calcium manganese nitride (CaMnN₂) [P2₁/c] / DFT (PBEsol) / volume: 12.8 Å³ per atom
Zn3Sn3P4 [P-1] / r2SCAN+rVV10 / volume: 23.6 Å³ per atom
C15 TiCo2 [Fd-3m] / DFT (r2SCAN) / volume: 12.5 Å³ per atom; vs experimental value: volume = 12.55 Å³/atom (diffraction)
indium tin sulfide (In₂SnS₅) [P-1] / r2SCAN+rVV10 / volume: 23.2 Å³ per atom